First-principles data

At the rSCAN level, a sheet of BiSbSe2Te (under an in-plane biaxial strain of +1.5%) shows a CBM depth below vacuum of 4.9 eV. At the WC level, RuMo3N4 (P63mc) (at 5 GPa) shows an electronic density of states near the Fermi level (within about 0.4 eV) of 0.362 states/eV per atom. At the PBE+U level, Mn3Ni2O7 (Cmcm) shows a cell volume per atom of 11 Å³/atom. When TiSi2 (orthorhombic, pseudo-tetragonal) is measured, the density is 3.85 g/cm³ (X-ray density). At the DFT-PBE level, TiSi2 (Fm-3m) shows a D_calc of 3.280 g/cm^3, a ⟨dNN⟩ of 2.576 angstrom, a lattice parameter a of 5.950 angstrom and an average nearest-neighbor distance at the 8-coordinate Ti site of 2.576 angstrom. At the PBE0@PBE level, GeSi5 (Cm) (under biaxial strain of -1.2% in the (001) plane) shows a calculated smallest valence-to-conduction band gap at the same k-point of 1.580 eV. As measured, Sr2NiWO6 (I4/m) has an ordered moment of 1.9 μB (for Ni, give or take 0.2, at 1.5 K, by neutron diffraction, on a powder). According to PBE0, double perovskite Sr2NiWO6 (I4/m) (remark: not the ground state) has a highest spin moment of any atom of 1.738 μ_B. According to WC, Ti2CdPb (Pmmm) (under biaxial strain of +1.5% in the (001) plane) (remark: without LO-TO splitting) has a highest Γ-point phonon frequency of 219 cm^-1. According to vdW-DF2, Ba2ZrPbO6 (P4/mmm) (uniaxially strained by +2% along [110]) has a cell volume per atom of 17 Å³/atom. According to DFT-r2SCAN, ScV3As5 (P-62m) (at 6 GPa) has an electronic density of states near the Fermi level (within about 0.2 eV) of 0.484 states/eV per atom, a near-EF spin polarization of 20.10 % and a highest spin moment of any atom of 1.342 μ_B. According to DFT (LDA), Ti3V2CN4 (R-3m) (+2.4% strain along the [11-20] axis, no transverse cell relaxation) has an electronic density of states near the Fermi level (within about 0.2 eV) of 0.506 states/eV per atom, an energy relative to the unstrained structure of 8.941 meV per atom and a σ (uniaxial, tension positive) of 13.45 GPa. At the MEAM (force field) level, hcp Cu (under biaxial strain of +1% in the (11-20) plane) (remark: without LO-TO splitting) shows a highest Γ-point phonon frequency of 208 cm^-1. In the lab, RuSi (phase not stated) shows a formation enthalpy of -84.098 kJ/mol, or -0.43581 eV/atom. At the DFT-PBE level, B2 RuSi shows a formation enthalpy of -0.6 eV per atom. In the lab, FeSb2S4 (Pnma) shows a volume of 21.77 Å³/atom (diffraction). At the DFT-PBEsol level, berthierite (FeSb2S4) (Pnma) shows a cell volume per atom of 19 Å³/atom. At the AM05 level, Pb2SnO4 (P42/mbc) (at 6 GPa) shows a mh* (harmonic average over directions) of 0.992 m_e. According to DFT-HSE06, RbLuTi2O6 (Amm2) (in the KLuTi2O6 lattice) has a calculated smallest valence-to-conduction band gap at the same k-point of 4.425 eV. According to PET-OMAD-S (machine-learned potential), tetragonal perovskite BaTiO3 (under biaxial strain of +0.8% in the (100) plane) has an energy relative to the unstrained structure of 1.039 meV per atom and an average in-plane stress (tensile positive) of 1.635 GPa. At the DFT-PBE level, TaO2F (P42/mmc) (at 6 GPa) shows a cell volume per atom of 15 Å³/atom. According to DFT-r2SCAN, GeSnN2 (R-3m) (at 2.5 GPa) has a cell volume per atom of 13 Å³/atom. According to DFT-PBEsol, Fe2Pt3Co3 (P4mm) (+2.4% biaxial strain parallel to (001), zero out-of-plane strain) has a ⟨dNN⟩ of 2.548 angstrom, a smallest first-neighbour distance of platinum of 2.579 angstrom and a maximum distance from Pt to its first-shell neighbors of 2.821 angstrom. According to DFT-PBEsol, HfSiC2 (P63mc) (uniaxially strained by -1.5% along [11-20]) has a mean ε_trans of 0.411 %. In the lab, Cr2O3 (R-3c) shows a = 4.954, c = 13.584 Å (hexagonal) and a density of 5.2 g/cm³ (hexagonal, listed as specific gravity). According to DFT (LDA), Cr2O3 (R-3c) has a lattice parameter a of 4.711 angstrom, a lattice constant c of 13.84 angstrom, a D_calc of 5.695 g/cm^3, a ⟨dNN⟩ of 1.908 angstrom, a smallest first-neighbour distance of chromium of 1.908 angstrom and a maximum distance from Cr to its first-shell neighbors of 1.975 angstrom. At the DFT-PBEsol level, Ga4Al4P7Sb (Pm) shows a formation enthalpy of -0.4 eV per atom. At the DFT-r2SCAN level, HfTaPd2Si4 (Pm) (+2% biaxial strain parallel to (100), zero out-of-plane strain) shows a ⟨dNN⟩ of 2.521 angstrom, a smallest first-neighbour distance of palladium of 2.493 angstrom and a maximum distance from Pd to its first-shell neighbors of 2.978 angstrom. At the DFT-PBEsol level, TiSi3C4 (P3m1) (at 4.5 GPa) shows a calculated smallest valence-to-conduction band gap at the same k-point of 1.359 eV. At the PET-OMat-S (machine-learned potential) level, Nb3VN4 (P-6m2) shows a formation enthalpy of -1.1 eV per atom. According to r2SCAN+D3(BJ), TaSnPt2Te8 (P2/m) (under biaxial strain of +1.5% in the (001) plane) has a cell volume per atom of 28 Å³/atom. At the HSE03 level, Pb2SnTiO6 (Fm-3m) shows a calculated Eg of 4.0 eV. At the DFT-r2SCAN level, Li2ReNi3O8 (R-3m) shows a calculated band gap on the k-point mesh, which may exceed the true gap (0 if below 0.1 eV) of 0.00 eV. At the PET-OMAD-S (machine-learned potential) level, In4AlN5 (R3m) shows a bulk modulus B of 140 GPa. According to r2SCAN+D3(BJ), TaW2MoS8 (P3m1) (+3% strain along the [1-100] axis, no transverse cell relaxation) has a ⟨dNN⟩ of 2.423 angstrom, a smallest first-neighbour distance of sulfur of 2.413 angstrom and a maximum distance from S to its first-shell neighbors of 2.464 angstrom. Experimentally, HfC (Fm-3m) has a density of 12.7 g/cm³ (cubic) and a = 4.641 Å. According to DFT-PBEsol, rock-salt HfC (Fm-3m) has a D_calc of 12.91 g/cm^3, a ⟨dNN⟩ of 2.306 angstrom, a lattice parameter a of 4.611 angstrom and an average nearest-neighbor distance at the 6-coordinate Hf site of 2.306 angstrom. At the r2SCAN+rVV10 level, TlHg3O2 (Pmma) shows an electronic density of states near the Fermi level (within about 0.4 eV) of 0.220 states/eV per atom.